Simulation summary

Compound  Space group  System  Theory  Remark  Result  measured
barium manganese fluoride  Cmc2₁  -  r2SCAN meta-GGA  -  magnetic moment per atom 0.00 μB/atom  -
MoS2  -  sheet, +1.5% biaxial strain in its plane  HSE06 hybrid DFT  -  E_vac − E_VBM 6.37 eV  -
W2MoSi6  C222  -1.6% biaxial strain in the (100) plane  PET-MAD-S 1.6 (machine-learned potential)  -  strain energy 10.28 meV/atom; mean biaxial stress (tension positive) -8.009 GPa  -
PbAl2HfO6  P4/mmm  -  HSE06@PBE  -  theoretical band gap 3.52 eV  -
AgAuHg₂  Pmm2  (001) in-plane biaxial strain of -1.5%  DFT (PBEsol)  -  longest Ag–X distance (X = first-shell neighbor) 3.086 Å; strain along the (001) plane normal 2.371 %  -
ordered Cd₀.₈Zn₀.₂Se₀.₂S₀.₈  Cm  -2.4% [010] uniaxial strain  DFT (PBEsol)  -  theoretical minimum direct band gap 0.824 eV  -
CrCuIN  R3m  at 1 GPa  rev-vdW-DF2  not the ground state  density of electronic states g(E) within roughly 0.2 eV on either side of the Fermi level 0.549 states/eV per atom; average vF 2.412 10⁵ m/s; spin polarization P close to the Fermi level 66.44 %; highest spin magnetic moment among all atomic sites 2.978 μB  -
IrPtRuW  Pmm2  -  revPBE  -  density of electronic states g(E) within roughly 0.2 eV on either side of the Fermi level 0.861 states/eV per atom; average vF 3.346 10⁵ m/s  -
PtSe  -  two-dimensional structure  DFT (PBEsol)  -  density of electronic states g(E) within roughly 0.2 eV on either side of the Fermi level 0.598 states/eV per atom  -
Cs₂Te₃  Cmc2₁  -  r2SCAN meta-GGA  -  conduction-band effective mass 0.43 m0  -
HfTa2C3  C2/m  -  DFT (PBEsol)  -  cell volume per atom 11.3 Å^3/atom  -
perovskite sodium zinc fluoride  -  -  DFT (PBE)  -  heat of formation -2.49 eV/atom  formation enthalpy -1341 kJ/mol (powder, 298 K, quantitative DTA of the reaction NaF + ZnF2)